Computed values

ScYAl2O6 [P-3m1] | GW (G0W0 from PBEsol) | calculated band gap 5.84 eV
SbTiO3 [Pm-3m], at 4 GPa | DFT-LDA | density of states within about 0.2 eV of the Fermi level 0.421 states/eV per atom
cubic Mn3SnC [Pm-3m] | DFT (PBE) | lattice constant a 3.895 Å | density 8.304 g/cm³ | mean distance to the nearest neighbour 2.109 Å | shortest distance from Mn to its first shell of neighbours 1.948 Å | longest distance from Mn to its first shell of neighbours 1.948 Å [measured: a = 3.989 Å (cubic antiperovskite, powder, 300 K, x-ray diffraction)]
monoclinic YSc2Al3N6 [C2/m] | PET-OMAD-S (machine-learned potential) | volume 11.0 Å³/atom
SiGe [R3m] | MACE-MPA-0 (machine-learned potential) | lowest optical phonon at the zone centre (negative if imaginary) 61.13 cm⁻¹
HfS2, sheet, on the lattice of TiS2 | HSEsol | calculated band gap 0.98 eV
L12 Pd3Sn [Pm-3m], +1% axial strain in the [111] direction | DFT (PBE) | energy relative to the unstrained cell 0.896 meV/atom | uniaxial stress, positive in tension 1.732 GPa
trigonal Ge3Sn [P3m1] | DFT (PBEsol) | lowest optical phonon at the zone centre (negative if imaginary) 35.80 cm⁻¹
rhombohedral CaAg4Sb2 [R-3m] | DFT (PBE) | density of states within about 0.2 eV of the Fermi level 0.156 states/eV per atom
tetragonal BaFe2PbO6 [P4/mmm], -1.6% equibiaxial strain in (001) | RPBE | density of states within about 0.2 eV of the Fermi level 0.241 states/eV per atom | spin polarisation near the Fermi level -11.73 % | largest spin moment on one atom 2.889 μB
orthorhombic AuAlF4 [Cmmm] | PET-MAD-S 1.6+D3(BJ) (machine-learned potential) | formation energy -2.61 eV/atom
cubic Sr2TiGeO6 [Fm-3m] | MACE-MPA-0 (machine-learned potential) | shear modulus (Hill average) 111.4 GPa | Young's modulus (Hill average) 273.7 GPa | elastic constant C11 295.6 GPa | elastic constant C12 103.7 GPa | elastic constant C44 123.2 GPa
rhombohedral Na2ClBr [R-3m], +2% equibiaxial strain in (10-10) | PBE+D3(BJ) | volume 24.4 Å³/atom
tetragonal In6P3As2Sb [P-4m2], under 6 GPa | DFT (PBEsol) (remark: doubtful: the gap is so narrow that the bands may be inverted) | electron effective mass 0.03 m_e
orthorhombic Ga5AlAs6 [Pmm2] | revPBE+D3 (remark: doubtful: it includes the strain energy of another functional's geometry) | formation energy -0.39 eV/atom
tetragonal MnRu3 [P4/mmm], same cell size and shape as MnFe3 | DFT (PBEsol) | density of states within about 0.2 eV of the Fermi level 1.169 states/eV per atom | mean Fermi velocity 3.411 10⁵ m/s | spin polarisation near the Fermi level 17.14 % | largest spin moment on one atom 1.836 μB | Drude plasma energy (mean over directions) 7.860 eV | Drude plasma energy (in the basal plane) 8.114 eV
NaAuC2N2 [R-3], at 7.5 GPa | HSE06 hybrid DFT | calculated smallest direct gap 0.971 eV
β-carborundum | PBE0@PBE | calculated smallest direct gap 6.396 eV [measured: smallest direct gap 5.8 eV (3C, X5v-X1c critical point transition, assigned with band calculation, reflectivity)]
orthorhombic CrSiO4 [Cmmm] | MACE-MPA-0 (machine-learned potential) | lowest optical phonon at the zone centre (negative if imaginary) 152.6 cm⁻¹
monoclinic Hf2ZrTiS8 [P2/m], +1.5% axial strain in the [010] direction | PBE+D3(BJ) | energy relative to the unstrained cell 1.944 meV/atom | uniaxial stress, positive in tension 1.969 GPa
monoclinic In2S2Se [Cc] | DFT (PBEsol) | lattice constant a 11.54 Å | lattice constant b 6.692 Å | lattice constant c 7.036 Å | density 5.379 g/cm³ | mean distance to the nearest neighbour 2.568 Å | β of the conventional cell 122.1 °
TaVO5 [Pmc21] | DFT (PBEsol) | formation energy -2.55 eV/atom
tetragonal LaOBiS2 | PBE+D3(BJ) | formation energy -1.89 eV/atom
orthorhombic W2S3Te [Pmc2_1], -1.2% axial strain in the [100] direction | r²SCAN+rVV10 | calculated band gap 0.88 eV